At the PBEsol level, Al4P3As (space group I-42m) (uniaxially strained by +1.2% along [001]) (remark: without LO-TO splitting) shows a maximum zone-center phonon frequency (no LO-TO splitting) of 427 1/cm.
At the PBEsol level, PdRhBa2 (space group R3m) (+2.25% strain along [1-100], no Poisson relaxation) (remark: without LO-TO splitting) shows a maximum zone-center phonon frequency (no LO-TO splitting) of 206 1/cm.
According to HSE06, Ca2PdNiZn (space group Imm2) (remark: without LO-TO splitting) has a maximum zone-center phonon frequency (no LO-TO splitting) of 203 1/cm.
At the PBEsol level, SnCu5 (space group R32) (remark: without LO-TO splitting) shows a maximum zone-center phonon frequency (no LO-TO splitting) of 238 1/cm.
According to SG4, Ca3SeC3 (space group P-6m2) (uniaxially strained by -0.75% along [0001]) (remark: without LO-TO splitting) has a maximum zone-center phonon frequency (no LO-TO splitting) of 1730 1/cm.
According to r²SCAN, silver(I) nitrate (AgNO3) (space group R-3c) (remark: without LO-TO splitting) has a maximum zone-center phonon frequency (no LO-TO splitting) of 1326 1/cm.
At the HSE06+D3(BJ) level, Ga4TeSeS2 (space group Cm) (+2% biaxial strain parallel to (100), zero out-of-plane strain) (remark: without LO-TO splitting) shows a maximum zone-center phonon frequency (no LO-TO splitting) of 341 1/cm.
According to HSE06, RbZnInBr6 (space group P312) (remark: without LO-TO splitting) has a maximum zone-center phonon frequency (no LO-TO splitting) of 194 1/cm.
Experimentally, unstrained Bi2Se2Te (rhombohedral tetradymite-type, R-3m) has a highest zone-centre phonon of 159 cm⁻¹ (300 K, polarised micro-Raman). According to HSE06+D3(BJ), skippenite (Bi2Se2Te) (space group R-3m) (+1.2% shear strain between [1-100] and [11-20]) (remark: without LO-TO splitting) has a maximum zone-center phonon frequency (no LO-TO splitting) of 181 1/cm.
According to rVV10, HfSn2S5Se (space group Cm) (-4.5% uniaxial strain along [001], other dimensions held) (remark: without LO-TO splitting) has a maximum zone-center phonon frequency (no LO-TO splitting) of 321 1/cm.
At the SG4 level, Be2MgSeS2 (space group Cc) (+2.4% strain along [001], no Poisson relaxation) (remark: without LO-TO splitting) shows a maximum zone-center phonon frequency (no LO-TO splitting) of 555 1/cm.
At the PBEsol level, PrSeF (space group P4/nmm) (using the PrSF cell parameters) (remark: without LO-TO splitting) shows a maximum zone-center phonon frequency (no LO-TO splitting) of 319 1/cm.